At the r2SCAN level, tetragonal CoIn3Ni2 (P4/mmm) shows a density of states within about 0.2 eV of the Fermi level of 0.435 states/eV per atom, a spin polarisation near the Fermi level of -22.43 % and a largest spin moment on one atom of 1.312 μB.
According to PBEsol, B20 nickel monosilicide has a volume of 11 Å³/atom. Measurements on NiSi (Pnma) find a volume of 12.09 Å³/atom (diffraction).
According to v2-sregTM, orthorhombic MgRhZn (Amm2) (ε_biax = +1% in the (100) plane) has a theoretical band gap of 0.0 eV.
At the LDA level, rhombohedral SeTe2Zr3 (R32) shows a highest zone-centre vibration of the computed cell of 242.2 cm⁻¹ and an energy of mixing from ZrTe and ZrSe in the P-6m2 structure of 44.75 meV/atom.
At the r²SCAN-L level, tetragonal Cr7Ta (I4/mmm) shows a volume of 12 Å³/atom.
At the MVS level, rhombohedral CdGaSbSe (R3m) shows a mean electron mass of 0.16 m_e.
At the PBEsol level, rhombohedral LaMgNS (R3m) shows an energy of formation of -1.4 eV/atom.
According to r²SCAN+D3(BJ)-ATM, MgZn3Te4 (Pm) has an energy of formation of -0.6 eV/atom.
At the PBEsol level, cubic MoRuTaW (F-43m) shows a volume of 15 Å³/atom.
According to r²SCAN+D3(BJ), trigonal AlSe3Sn (P-31m) has a density of 4.996 g/cm³, a mean distance to the nearest neighbour of 2.568 Å, a lattice constant a of 6.568 Å, a lattice constant c of 6.808 Å and a mean distance from the Al site to its 6 nearest neighbours of 2.609 Å.
According to PBEsol, scheelite-type PbWO4 (I41/a) (started as I41/a) has a volume of 15 Å³/atom. Experimentally, it has a volume of 14.91 Å³/atom (1 K, diffraction).
According to MS-B86bl, tetragonal rhodium monoboride (I4/mmm) has a volume of 12 Å³/atom.
At the HSE06 level, trigonal As2La3S (P-3m1) shows a volume of 28 Å³/atom.
According to PBEsol, trigonal IrLiO2 (P-3m1) has a lowest optical phonon at the zone centre (negative if imaginary) of -180.4 cm⁻¹, a mean electronic relative permittivity of 6.429, a long-wavelength refractive index (mean over directions) of 2.535 and a birefringence (extraordinary less ordinary index) of -0.680.
According to PET-MAD-S 1.6 (machine-learned potential), rhombohedral AlAuLaPt (R3m) has a shear modulus (Hill average) of 35.63 GPa, a Young's modulus (Hill average) of 94.77 GPa, an elastic constant C11 of 157.1 GPa, an elastic constant C12 of 76.47 GPa, an elastic constant C13 of 65.41 GPa and an elastic constant C33 of 118.5 GPa.
According to PET-OMat-S (machine-learned potential), cubic CuInPtTi (F-43m) has a shear modulus (Hill average) of 28.81 GPa, a Young's modulus (Hill average) of 81.00 GPa, an elastic constant C11 of 150.4 GPa, an elastic constant C12 of 139.3 GPa, an elastic constant C44 of 71.60 GPa and a Poisson's ratio (Hill average) of 0.406.
At the RPA@r²SCAN level, OsGaAl (I4mm) shows an energy of formation of -0.4 eV/atom.
At the PBEsol level, tetragonal CaGa2N4Si (I-42m) shows a static permittivity of 12.
At the SevenNet-0 (machine-learned potential) level, monoclinic CuGe2Pt7 (Cm) (remark: without LO-TO splitting) shows a top optical phonon of 221 cm-1.
At the HSE06 level, trigonal Al3AsGaN3 (P3m1) shows a density of states within about 0.2 eV of the Fermi level of 0.050 states/eV per atom.
According to MS1, Ba2GaTaO6 (Fm-3m) (remark: doubtful) has a mean electron mass of 1.29 m_e.
At the PBEsol level, Hf2VAu (P4/mmm) (remark: without LO-TO splitting) shows a top optical phonon of 234 cm-1.
At the r2SCAN level, orthorhombic CMoV (Cmmm) shows a density of 7.434 g/cm³, a mean distance to the nearest neighbour of 2.025 Å, a lattice constant a of 6.678 Å, a lattice constant b of 7.120 Å, a lattice constant c of 2.986 Å and a mean distance from the Mo site to its 3 nearest neighbours of 2.095 Å.
According to r2SCAN, monoclinic Au4CaSrY2Zn4 (C2/m) (ε_biax = +1.2% in the (001) plane) has a lowest optical phonon at the zone centre (negative if imaginary) of 44.20 cm⁻¹.